formula; symmetry; system; experimental value; method; theoretical Eg [eV]
MgMn2P2; P-3m1; -; -; HSEsol; 0.0
triclinic SrCaCl₂Br₂; P1̄; -; -; r²SCAN+SOC; 5.6
PbHg2ZnS4; I-42m; -; -; PBEsol0+SOC; 2.0
tetragonal Ni₃Sn; I4/mmm; -; Ni3Sn (P63/mmc): band gap 0 eV (a metal, no gap); HSE06; 0.0
Ca2Co3Cu; R-3m; on the lattice of Ca2Co3Au; -; WC; 0.0
AgCuZn4; P4/mmm; -; -; HSE06; 0.0
orthorhombic Cd₂Hg₃S₃Se₂; Imm2; (001)-plane biaxial strain: -2.4%; -; SCAN+rVV10; 0.0
trigonal Mg₂Al₂Te₄Se; P3̄m1; uniaxial strain ε = +0.5% along [11̄00]; -; ωB97X; 5.7